DFT results

With PBEsol+DMFT, we obtain for the Ti-W-Al-Co compound Ti3WAlCo [Amm2, #38] a maximum dynamically screened moment of a d shell in the paramagnetic state of 0.615 μ_B, a highest instantaneous on-site magnetic moment of the d electrons of 1.625 μ_B and a quasiparticle mass renormalization of 1.478.

In the lab, SiC (P63mc) shows a shear modulus of 183 GPa (α (mainly 6H), ceramic, pressureless sintered with B, residual graphite, density 3.163 g/cm3, ultrasonic wave speeds), a Young's modulus of 410 GPa (α (mainly 6H), ceramic, 99.3% dense, sintered with 3700 ppm B, minor graphite), a C11 of 500 GPa (6H, single crystal, 298 K, mixed polytype specimen, predominantly 6H), a C12 of 95 GPa (6H, single crystal), a C13 of 52 GPa (6-layer polytype, single crystal, 300 K) and a C33 of 564 GPa (6H, single crystal, 298 K, mixed polytype specimen, predominantly 6H). Calculations on 6H-silicon carbide with GFN1-xTB (tight binding) yield a Voigt–Reuss–Hill shear modulus of 135.7 GPa, an isotropic Young's modulus in the Voigt–Reuss–Hill (VRH) scheme of 333.2 GPa, an elastic stiffness c11 of 399.2 GPa, an elastic stiffness c12 of 125.5 GPa, an elastic stiffness c13 of 84.57 GPa and an elastic stiffness c33 of 450.2 GPa.

Calculations on BaSbH [P1, #1] (-1.5% biaxial strain parallel to (010)) with SevenNet-0 (machine-learned potential) yield an atomic volume of 29.2 Å³ per atom.

With r²SCAN, we obtain for the Sr-Pt-Pb compound SrPtPb [P6_3/mmc, #194] an E_f of -0.71 eV per atom.

Calculations on TlCu3Se2 (thallium copper selenide) [C2/m, #12] with r2SCAN50 yield a calculated E_gap of 3.34 eV.

With DD-r2SCANH, we obtain for zirconium germanate [Cm, #8] a calculated lowest direct bandgap of 6.020 eV.

Calculations on Ta2SnSe4 (tantalum tin selenide) [Imm2, #44] with SevenNet-0 (machine-learned potential) yield an E_f of -0.69 eV per atom.

Calculations on MnFeRhGe (manganese iron rhodium germanide) [F-43m, #216] (-2.4% biaxial strain parallel to (111), zero out-of-plane strain) with HSE06 (remark: doubtful: the cells may be in different spin or electronic states, so their differences needn't come from the stated change) yield a N(E) within ~0.2 eV of E_F of 0.226 states/eV per atom, a spin polarization P close to the Fermi level of 48.86 % and a largest on-site spin moment of 3.722 μ_B.